DFT results

Q: What does PBE give for Cu2GaAlO4 (space group P-3m1)?
A: The density is 5.532 g cm⁻³, the mean nearest-neighbour (NN) spacing is 1.899 Å, the cell length a is 2.946 Å, the c lattice constant is 11.49 Å and the average nearest-neighbor distance at the 6-coordinate Ga site is 1.995 Å.

Task: estimate the rev-vdW-DF2 result for SnZnSe2 (space group R-3m).
Answer: density 5.172 g cm⁻³, mean nearest-neighbour (NN) spacing 2.610 Å, cell length a 4.013 Å, c lattice constant 47.25 Å and d_avg (Se site to first-shell neighbours) 3.075 Å

Q: What does PBE give for Ba2CaHf3O9 (space group P4/mmm)?
A: The density is 7.602 g cm⁻³, the mean nearest-neighbour (NN) spacing is 2.243 Å, the cell length a is 4.168 Å, the c lattice constant is 12.50 Å and the average nearest-neighbor distance at the 6-coordinate Hf site is 2.084 Å.

Q: What does PBE give for alpha-magnesium bismuthide (space group P-3m1)?
A: The density is 5.694 g cm⁻³, the mean nearest-neighbour (NN) spacing is 2.993 Å, the cell length a is 4.713 Å, the c lattice constant is 7.441 Å and the d_avg (Mg site to first-shell neighbours) is 3.058 Å.
When it is measured, the density is 5.945 g/cm³ (298 K) and a = 4.675, c = 7.416 Å (α (low-temperature), La2O3 type).

Q: What does PBEsol give for NaHV2O6 (space group R3)?
A: The density is 3.422 g cm⁻³, the mean nearest-neighbour (NN) spacing is 1.690 Å, the cell length a is 4.768 Å, the c lattice constant is 16.41 Å and the average nearest-neighbor distance at the 3-coordinate Na site is 2.335 Å.

Task: estimate the PBE result for MgZn3O4 (space group P-43m) (+1.5% uniaxial strain along [001]).
Answer: density 4.778 g cm⁻³, mean nearest-neighbour (NN) spacing 1.994 Å, smallest first-neighbour distance of zinc 2.008 Å, longest center-to-vertex distance in the Zn coordination polyhedron 2.008 Å and average Poisson strain -0.634 %

Q: What does PBEsol give for CdHfO3 (cadmium hafnate) (space group C2/m)?
A: The density is 8.083 g cm⁻³, the mean nearest-neighbour (NN) spacing is 2.051 Å, the cell length a is 14.10 Å, the b-axis lattice constant is 3.263 Å, the c lattice constant is 6.310 Å and the angle β between the conventional lattice vectors a and c is 106.4 °.

Q: What does r2SCAN give for In2GaN3 (space group Imm2)?
A: The density is 6.688 g cm⁻³, the mean nearest-neighbour (NN) spacing is 2.024 Å, the cell length a is 3.405 Å, the b-axis lattice constant is 10.27 Å, the c lattice constant is 4.850 Å and the average nearest-neighbor distance at the 4-coordinate N site is 2.097 Å.

Q: What does PBEsol give for Pd2NiSi6 (space group Immm)?
A: The density is 5.452 g cm⁻³, the mean nearest-neighbour (NN) spacing is 2.377 Å, the cell length a is 3.898 Å, the b-axis lattice constant is 5.854 Å, the c lattice constant is 11.75 Å and the average nearest-neighbor distance at the 8-coordinate Pd site is 2.488 Å.

Q: What does r2SCAN give for YAlO3 (space group Cm)?
A: The density is 4.409 g cm⁻³, the mean nearest-neighbour (NN) spacing is 1.937 Å, the cell length a is 12.55 Å, the b-axis lattice constant is 3.137 Å, the c lattice constant is 6.617 Å and the angle β between the conventional lattice vectors a and c is 108.5 °.
Experimentally, YAlO3 (perovskite, Pnma) has a density of 5.35 g/cm³ (from unit-cell volume).

Q: What does PBE give for Tl2As2TiS6 (space group P-3)?
A: The density is 4.736 g cm⁻³, the mean nearest-neighbour (NN) spacing is 2.472 Å, the cell length a is 6.604 Å, the c lattice constant is 7.417 Å and the average nearest-neighbor distance at the 6-coordinate Ti site is 2.455 Å.

Task: estimate the PBEsol result for Cd3Hg5S8 (space group P3m1).
Answer: density 6.561 g cm⁻³, mean nearest-neighbour (NN) spacing 2.539 Å, cell length a 4.152 Å, c lattice constant 27.07 Å and average nearest-neighbor distance at the 4-coordinate Hg site 2.547 Å

Task: estimate the PBE+D3(BJ) result for MgI2 (magnesium iodide) (space group R-3m).
Answer: density 4.584 g cm⁻³, mean nearest-neighbour (NN) spacing 2.911 Å, cell length a 4.121 Å, c lattice constant 20.55 Å and average nearest-neighbor distance at the 3-coordinate I site 2.911 Å
Experimentally, MgI2 (hexagonal, P-3m1) has a density of 4.43 g/cm³.

Task: estimate the PBE result for Au2GaAl3 (space group Pmmm).
Answer: density 7.776 g cm⁻³, mean nearest-neighbour (NN) spacing 2.697 Å, cell length a 3.640 Å, b-axis lattice constant 4.038 Å, c lattice constant 7.913 Å and average nearest-neighbor distance at the 8-coordinate Au site 2.703 Å

Q: What does PBEsol give for rock-salt tin monosulfide (space group Fm-3m)?
A: The density is 5.284 g cm⁻³, the mean nearest-neighbour (NN) spacing is 2.872 Å, the cell length a is 5.744 Å and the average nearest-neighbor distance at the 6-coordinate Sn site is 2.872 Å.
As measured, it has a = 5.8 Å (diffraction). As measured, SnS (orthorhombic, Pnma) has a density of 5.22 g/cm³ (298 K).

Q: What does PBE give for ZnTe (space group F-43m) (-0.5% biaxial strain in the (001) plane)?
A: The density is 5.455 g cm⁻³, the mean nearest-neighbour (NN) spacing is 2.672 Å, the smallest first-neighbour distance of zinc is 2.672 Å, the longest center-to-vertex distance in the Zn coordination polyhedron is 2.672 Å and the (001) out-of-plane strain is 0.537 %.
As measured, unstrained ZnTe (zincblende, F-43m) has a density of 5.636 g/cm³.

Task: estimate the r2SCAN result for IrAl3 (space group R-3m).
Answer: density 7.532 g cm⁻³, mean nearest-neighbour (NN) spacing 2.623 Å, cell length a 2.878 Å, c lattice constant 25.19 Å and average nearest-neighbor distance at the 6-coordinate Ir site 2.567 Å

Q: What does LDA give for Fe3Pd (space group Pm-3m) (remark: not the ground state; doubtful)?
A: The density is 10.15 g cm⁻³, the mean nearest-neighbour (NN) spacing is 2.512 Å, the cell length a is 3.552 Å and the average nearest-neighbor distance at the 12-coordinate Pd site is 2.512 Å.

Task: estimate the PBEsol result for ZrVSiGe (space group Pmm2).
Answer: density 6.304 g cm⁻³, mean nearest-neighbour (NN) spacing 2.561 Å, cell length a 3.615 Å, b-axis lattice constant 7.318 Å, c lattice constant 4.837 Å and average nearest-neighbor distance at the 10-coordinate V site 2.729 Å

Q: What does PBE give for MgSiN2 (magnesium silicon nitride) (space group R3m)?
A: The density is 3.002 g cm⁻³, the mean nearest-neighbour (NN) spacing is 1.798 Å, the cell length a is 3.103 Å, the c lattice constant is 16.00 Å and the average nearest-neighbor distance at the 4-coordinate Mg site is 2.021 Å.
Measurements on MgSiN2 (Pna21) find a density of 3140 kg/m³ (ceramic, 300 K).

Q: What does r2SCAN give for CaO2 (calcium peroxide) (space group I4/mmm)?
A: The density is 3.327 g cm⁻³, the mean nearest-neighbour (NN) spacing is 1.806 Å, the cell length a is 3.268 Å and the average nearest-neighbor distance at the 10-coordinate Ca site is 2.467 Å.
As measured, it has a density of 3.23 g/cm³ and a = 3.54, c = 5.91 Å (C11).

Task: estimate the PBEsol result for Ta4C3 (space group R3m).
Answer: density 14.85 g cm⁻³, mean nearest-neighbour (NN) spacing 2.185 Å, cell length a 3.105 Å, c lattice constant 30.51 Å and d_avg (Ta site to first-shell neighbours) 2.204 Å

Task: estimate the PBE result for WTiCAl (space group R3m).
Answer: density 8.180 g cm⁻³, mean nearest-neighbour (NN) spacing 2.282 Å, cell length a 3.029 Å, c lattice constant 20.75 Å and average nearest-neighbor distance at the 12-coordinate Al site 2.954 Å

Task: estimate the PBEsol result for Co2NiPtGe2Si2 (space group I4mm).
Answer: density 9.384 g cm⁻³, mean nearest-neighbour (NN) spacing 2.390 Å, cell length a 4.558 Å and c lattice constant 19.52 Å